Simulation summary

| Compound | Space group | Case | experiment | Method | Remark | Result |
|---|---|---|---|---|---|---|
| TaSi₂C₃ | Cmc2₁, orthorhombic | - | - | SevenNet-l3i5 (machine-learned potential) | - | formation energy -0.10 eV per atom |
| scheelite-type CaMoO4 | I41/a | Fe substituting for Ca, 1 in 4 | undoped CaMoO4 (I41/a): band gap = 3.87 eV (powder, optical band gap) | DFT (PBEsol) | doubtful | theoretical widest gap near the Fermi level 1.891 eV |